rock-salt PbSe (space group No. 225) was studied in MACE-MPA-0 (a learned potential that was trained on PBE), at its own relaxed structure and not DFT's, where its mean atomic volume equals 30.2 Å3/atom. Experimentally, it has a volume of 28.67 Å³/atom (298 K, diffraction). Within PBE, LiOH (space group P4/nmm) is found to have a mean atomic volume of 9.8 Å3/atom. Measurements on it find a volume of 9.08 Å³/atom (diffraction). kyawthuite (BiSbO4) (space group C2/c) was studied in r²SCAN0, where its mean atomic volume equals 12.8 Å3/atom. Measurements on BiSbO4 (C2/c) find a volume of 12.86 Å³/atom (293 K, diffraction). Within rVV10, strontianite (SrCO₃) is found to have a mean atomic volume of 13.1 Å3/atom. As measured, SrCO3 (Pnma) has a volume of 12.84 Å³/atom (diffraction). chalcopyrite AgFeSe₂ (space group No. 122) was studied in revPBE+D3, where its mean atomic volume equals 22.6 Å3/atom. Within SCAN, B2 YAu (space group Pm-3m) is found to have a mean atomic volume of 22.6 Å3/atom. When YAu (Pm-3m) is measured, the volume is 22.54 Å³/atom (diffraction). B2 RuGa (space group Pm-3m) was studied in PET-OMATPES (a learned potential that was trained on r²SCAN), at its own relaxed structure and not DFT's, where its mean atomic volume equals 13.5 Å3/atom. When RuGa (Pm-3m) is measured, the volume is 13.64 Å³/atom (diffraction). cotunnite-type SnCl₂ was studied in PBE, where its mean atomic volume equals 30.9 Å3/atom. When it is measured, the volume is 26.49 Å³/atom (diffraction). chalcopyrite CuGaS₂ was studied in AM05, where its mean atomic volume equals 18.4 Å3/atom. Experiment gives CuGaS2 (I-42d) a volume of 18.75 Å³/atom (diffraction). antifluorite K₂Se was studied in LAK, where its mean atomic volume equals 37.5 Å3/atom. Experiment gives it a volume of 37.69 Å³/atom (diffraction). Within SCAN, scheelite-type BaMoO4 (space group I41/a) is found to have a mean atomic volume of 16.6 Å3/atom. Experimentally, it has a volume of 16.67 Å³/atom (298 K, diffraction). Within r²SCAN+U, hedenbergite (CaFeSi₂O₆) is found to have a mean atomic volume of 11.3 Å3/atom. Experiment gives it a volume of 11.27 Å³/atom (diffraction). NaV2O4 (space group C2/c) was studied in AM05, where its mean atomic volume equals 11.2 Å3/atom. Experimentally, it has a volume of 11.58 Å³/atom (293 K, diffraction). trigonal Ca(OH)₂ (space group No. 164) was studied in r²SCAN+D3, where its mean atomic volume equals 10.5 Å3/atom. Measurements on Ca(OH)2 (P-3m1) find a volume of 10.96 Å³/atom (diffraction). Within HSEsol, orthorhombic LuNiC₂ (space group No. 38) is found to have a mean atomic volume of 11.2 Å3/atom. Within r2SCAN, tetradymite-type Sb₂Te₂Se (space group No. 166) is found to have a mean atomic volume of 32.3 Å3/atom. When it is measured, the volume is 30.32 Å³/atom (302 K, diffraction).